When HfPd4In3 (space group R-3m) is calculated with WC, the volume per atom is 17 A^3/atom.

When Ta5WMo4 (space group P4/mmm) is calculated with MACE-MPA-0 (machine-learned potential), the volume per atom is 17 A^3/atom.

We ran GGA-PBEsol on BaSrRu2O6 (space group Imm2) (+0.75% uniaxial strain along [001]) and found that its volume per atom is 12 A^3/atom.

We ran LDA+U on Ti4Co3IrAs4 (space group P-43m) and found that its volume per atom is 14 A^3/atom.

We ran PET-MAD-S 1.6 (machine-learned potential) on N-Nb2O5 (space group C2/m) (-3.6% biaxial strain in the (001) plane) and found that its volume per atom is 13 A^3/atom. Experimentally, unstrained Nb2O5 (C2/c) has a volume of 11.91 Å³/atom (diffraction).

When Zr2Ti4GeAs2 (space group Amm2) (at 4.5 GPa) is calculated with MACE-MPA-0 (machine-learned potential), the volume per atom is 17 A^3/atom.

When lutetium chloride (space group P63/m) is calculated with r2SCAN+D3(BJ), the volume per atom is 24 A^3/atom.

When NiTlS (space group C2/m) is calculated with r²SCAN, the volume per atom is 21 A^3/atom.

When Ni3PdPt4Bi8 (space group P-3m1) is calculated with PET-OMat-S (machine-learned potential), the volume per atom is 22 A^3/atom.

When Cs2MnF6 (space group P-3m1) (+1% biaxial strain in the (0001) plane) is calculated with PET-OMat-S (machine-learned potential), the volume per atom is 20 A^3/atom.

When Ba4Zn2PNAs2 (space group Pm) (-1.5% biaxial strain in the (001) plane) is calculated with GGA-PBEsol, the volume per atom is 27 A^3/atom.

When SnGeO4 (space group Cmmm) (-2.4% biaxial strain in the (100) plane) is calculated with rigid-ion Morse (force field), the volume per atom is 10 A^3/atom.

When TiPt2Se3Te3 (space group P3m1) is calculated with optB88-vdW, the volume per atom is 25 A^3/atom.

We ran SevenNet-l3i5 (machine-learned potential) on Ag12NiIn3 (space group P4/mmm) and found that its volume per atom is 18 A^3/atom.

We ran GGA-PBEsol on AgZnF3 (space group Pm-3m) and found that its volume per atom is 13 A^3/atom. In the lab, AgZnF3 (Pm-3m) shows a volume of 11.77 Å³/atom (diffraction).

When Nb8Ag (space group I4/mmm) is calculated with SevenNet-0 (machine-learned potential), the volume per atom is 18 A^3/atom.

When Sc3Ni2Ag (space group P4/mmm) (-1.2% biaxial strain in the (100) plane) is calculated with r²SCAN, the volume per atom is 17 A^3/atom.

We ran GGA-PBEsol on VMoNi8 (space group Pmmm) and found that its volume per atom is 11 A^3/atom.

We ran HSE06 on Mg2Zn4Se5S (space group P1) and found that its volume per atom is 24 A^3/atom.

We ran GGA-PBEsol on SrIrIn (space group Pnma) and found that its volume per atom is 23 A^3/atom.

We ran LAK on NbCd3 (space group Pm-3m) and found that its volume per atom is 21 A^3/atom. Measurements on it find a volume of 18.72 Å³/atom (diffraction).

We ran HSE06 on Fe7Pb (space group I4/mmm) (remark: doubtful: it relaxed to a cell whose proportions differ from the given one's by over 8%) and found that its volume per atom is 14 A^3/atom.

When Ba2PtPdPb4 (space group Amm2) is calculated with GGA-PBEsol, the volume per atom is 28 A^3/atom.

We ran HSE06 on V2GaGe (space group P63/mmc) and found that its volume per atom is 15 A^3/atom.